Simulation summary

Calculations on zirconium titanate (P-421m) (-1% axial strain in the [001] direction) with RS-DDH yield a calculated energy band gap of 3.91 eV. In the lab, unstrained ZrTiO4 (alloy, Pbcn) shows a band gap of 3.65 eV (diffuse reflectance at room temperature).
With SevenNet-0 (machine-learned potential), we obtain for Sr2CuPAs (Cmc21) a VRH shear modulus G of 19.63 GPa, a Hill Young's modulus E_H of 50.85 GPa, a Hill-averaged Poisson ratio of 0.295, a longitudinal wave velocity of the polycrystalline aggregate of 3.958 km s⁻¹, a S-wave velocity of the polycrystalline material of 2.133 km s⁻¹ and a Debye temperature from elastic wave velocities of 237.7 K.
With r2SCAN meta-GGA, we obtain for SrCaV2O7 (C2) a compression modulus of 70 GPa.
With vdW-DF-cx, we obtain for AlW4 (I4/m) an average volume per atom of 15.5 Å³ per atom.
Calculations on ReWZr2S8 (P3m1) with r2SCAN+D3(BJ) yield an enthalpy of formation of -1.11 eV/atom.
With PBEsol+DMFT, we obtain for Rh3Co2 (Cmmm) a largest screened d-shell local moment in the paramagnetic phase of 0.885 Bohr magnetons, a highest instantaneous on-site magnetic moment of the d electrons of 1.691 Bohr magnetons and a quasiparticle mass enhancement of 1.885.
Calculations on Co6Zn3Al2Ga (Cmmm) with HSE12 yield a calculated energy band gap of 0.00 eV.
With r2SCAN meta-GGA, we obtain for Fe5Pt4Mn (P4/mmm) an enthalpy of formation of -0.26 eV/atom.
Calculations on V4ZnAlC2 (P-6m2) (+1% axial strain in the [1-100] direction) with DFT-LDA yield a N(E) within ~0.2 eV of E_F of 0.579 states/eV per atom.
With MACE-MPA-0 (machine-learned potential), we obtain for Ba6Bi3N2 (I4/mmm) a lowest ω_opt(Γ) (< 0 if imaginary) of 22.47 cm-1.
Calculations on Pd3Pt3NiSn (Amm2) with DFT (PBEsol) yield an enthalpy of formation of -0.22 eV/atom.
With r2SCAN+rVV10, we obtain for ZrMnNi4Te6 (Pm) (remark: doubtful) a calculated energy band gap of 0.00 eV.